Calculated properties

GdRhIn5 in P4/mmm by LAK -> total magnetic moment per atom 1.0 Bohr magnetons per atom
alpha-quartz GeO2 by r²SCAN (remark: doubtful) -> mh* (harmonic average over directions) 4.227 m_0
rock-salt SrO in Fm-3m, at 20 GPa by SevenNet-0+D3(BJ) (machine-learned potential) -> volume 15 Å^3/atom [measured: SrO (Fm-3m) at ambient pressure: volume 14.99 Å³/atom (diffraction)]
WSTe in P-6m2 by LDA -> volume 20 Å^3/atom